Computed values

Crystal  Symmetry  Functional  Result  lab value
L12 Ni3Ge  Pm-3m  DFT-r2SCAN  formation energy -0.24 eV per atom  formation enthalpy -117 kJ/mol
lead monoxide  Pbcm, orthorhombic  DFT-HSE06  formation energy -1.03 eV per atom  formation enthalpy -217.3 kJ/mol (at 298 K)
HfP  Fm-3m  linear response in PBEsol  electron-phonon coupling λ 0.67  -
LaFeN2 (lanthanum iron nitride)  I-42d, tetragonal  r2SCAN+rVV10  hole mass in the heaviest direction 1.51 mₑ; holes' distance to the next band at their edge 1.14 eV; electrons' least distance to the next band, among the states near their edge 0.33 eV; holes' least distance to the next band, among the states near their edge 0.91 eV  -